Computed values

## Cu5AgAl2 (Pbam)
DFT-r2SCAN results
heat of formation: -0.12 eV atom⁻¹

## Cs2SiOSe2 (C2/m)
r²SCAN+rVV10 results
V/N: 32.6 Å³/atom

## Y3Ni4Cu2 (C2/m)
DFT-r2SCAN results
elastic stiffness constant C11: 152 GPa
elastic stiffness constant C12: 76.5 GPa
elastic stiffness constant C13: 72.8 GPa
elastic stiffness constant C22: 182 GPa
elastic stiffness constant C23: 92.0 GPa
elastic stiffness constant C33: 153 GPa

## InGa4I5 (Immm)
r²SCAN+rVV10 shifted to the HSE06 gap results
refractive index extrapolated to infinite wavelength: 2.85
high-frequency dielectric constant: 8.14
RI at 589 nm: 3.36
static electronic birefringence: 0.022
Δn at 589 nm: 0.038
energy at which direct absorption first reaches 1 per micrometre: 1.73 eV

## Rb2Pt2RhS4 (Fmmm)
r²SCAN+rVV10 results
V/N: 24.1 Å³/atom

## YMgCrS4 (Imma)
DFT-r2SCAN results
TN: 41 K
TMF: 82 K
Curie–Weiss θ: 46 K
magnon bandwidth: 29 meV
spin-wave velocity vsw (maximum): 2.9 km/s
slowest spin-wave velocity vsw: 1.8 km/s

## BaNb2O3(PO4)2 (R-3c)
DFT-HSE06 results
calculated lowest direct bandgap: 4.17 eV
calculated fundamental gap including spin–orbit effects: 4.14 eV
experiment: BaNb2O3(PO4)2 (R-3m): band gap 3.55 eV (powder, UV/Vis spectroscopy)

## GaSnBi2 (P4/mmm)
r²SCAN+rVV10 results
heat of formation: 0.22 eV atom⁻¹

## YbIr2Si2 (I4/mmm)
DFT-r2SCAN results
net magnetization: 0.05 Bohr magnetons per atom

## La3MgIn2 (P4/mmm)
DFT-r2SCAN results
Re εr at 633 nm wavelength: 0.07
imaginary part of the dielectric function at 633 nm: 21

## La4AgZn2Al (R-3m)
DFT-r2SCAN results
heat of formation: -0.32 eV atom⁻¹

## MgMn2O8 (P-3m1)
r²SCAN+rVV10 results
energy separation between the two highest valence bands: 0.00 eV